According to r2SCAN, BaCa2PSb (P4mm) has a shear modulus (Hill average) of 11.71 GPa, a Young's modulus (Hill average) of 30.86 GPa, an elastic constant C11 of 60.84 GPa, an elastic constant C12 of 12.69 GPa, an elastic constant C13 of 22.69 GPa and an elastic constant C33 of 28.62 GPa.
According to r2SCAN, beta-BiFeO3 (Pnma) (remark: not the ground state) has a largest spin moment on one atom of 4.076 μB. When BiFeO3 (R3c) is measured, the ordered moment is 3.9 μB (for Fe, give or take 0.2, including the spin that spreads onto neighbouring oxygen, at 5 K, by inelastic neutron scattering, on a single crystal).
At the PBEsol level, VIrCoAl (110) (F-43m) (4.2 Å film) shows a magnetic moment of 0.00 μB per atom.
At the r2SCAN level, a P substitutional on Te (P_{Te}) (site 1 of 2) in Y8GeAs3Te4 (R-3m) (1 in 8) shows a lattice constant a of 8.412 Å, a lattice constant c of 20.92 Å, a mean distance from the doped site to its 6 nearest neighbours of 2.926 Å and a change in volume per atom of -1.621 %.
According to r2SCAN+rVV10, PbFe2HfO6 (010) (Pmn2_1) (11.1 Å film) (remark: not the ground state) has a surface energy of 0.92 J/m².
According to HSE06, a neutral Pd-on-Mg antisite (Pd_{Mg}) in Mg2Pd3As2 (C2/m) (28-atom cell, from the pure elements) (remark: doubtful: it includes the strain energy of another functional's geometry) has a formation energy of 0.68 eV.
At the r2SCAN level, a neutral missing Hf atom (v_{Hf}) (next to 5 Hf, 5 Pd and 5 Si) in HfPdSi (P2_1/m) (36-atom cell, from the pure elements) shows a formation energy of 3.54 eV.
According to vdW-DF, a neutral Al-on-Ir antisite (Al_{Ir}) in LaIr2Al3 (P6/mmm) (36-atom cell) has a density of states within about 0.4 eV of the Fermi level of 0.588 states/eV per atom.
At the r2SCAN level, clinopyroxene LiFeSi2O6 (001) (C2/c) (9.9 Å film) (remark: not the ground state) shows an ionization energy of 6.46 eV.
According to HISS, the (100) surface of Ta5Au (Cmmm) (3.4 Å film) (remark: doubtful) has a density of states within about 0.2 eV of the Fermi level of 0.676 states/eV per atom.
At the r2SCAN level, a Cu substitutional on Cr (Cu_{Cr}) in CrRh3 (Pm-3m) (1 in 8) (remark: doubtful: it includes the strain energy of another functional's geometry) shows a substitution energy of 0.82 eV.
At the PBEsol level, a neutral missing Ti atom (v_{Ti}) (site 2 of 3) in ZrTi3C2Se2 (P3m1) (32-atom cell, from the pure elements) shows a formation energy of 4.65 eV.
According to r2SCAN, Sr2BiI (11-20) (R-3m) (9.7 Å film) has a calculated smallest direct gap of 1.143 eV.
According to WC, a neutral missing La atom (v_{La}) in MgLa2GeO6 (R-3) (30-atom cell) has a calculated widest gap near the Fermi level of 3.736 eV and a calculated gap between filled and empty levels of 0.000 eV.
According to r2SCAN-L, TaMoSi2C4 (P3m1) has a density of states within about 0.2 eV of the Fermi level of 0.424 states/eV per atom.
According to OFR2, CaY2Cu (110) (P4/mmm) (12.4 Å film) has a density of states within about 0.2 eV of the Fermi level of 0.996 states/eV per atom.
According to PBEsol, Cs2Ga2AsPO (Cm) has a bulk modulus of 32 GPa.
According to HSE06, AgAuAl2O4 (11-20) (P-6m2) (4.3 Å film) has a calculated smallest direct gap of 1.830 eV.
According to r2SCAN+D3(BJ), an atomically thin sheet of HfTiSe4 (C2/m) (1 layer) has a cleavage energy of 0.37 J/m².
According to SevenNet-l3i5 (machine-learned potential), a neutral Pd-on-Zn antisite (Pd_{Zn}) in Ca2Pd3Zn (R-3m) (24-atom cell, from the pure elements) has a formation energy of 0.06 eV.
At the mBEEF level, PtNi5 (101) (P4/mmm) (12.5 Å film) shows a calculated band gap of 0.00 eV.
According to MACE-MPA-0 (machine-learned potential), Co5Pt2 (C2/m) (remark: without LO-TO splitting) has a highest zone-center phonon of 216 cm⁻¹.
According to PBEsol, Ru3GeSi2 (P4/mmm) has a density of states within about 0.2 eV of the Fermi level of 0.151 states/eV per atom.
According to r2SCAN, an I substitutional on Te (I_{Te}) in Ir2AuTe4 (Fd-3m) (1 in 32) has a density of states within about 0.4 eV of the Fermi level of 0.355 states/eV per atom.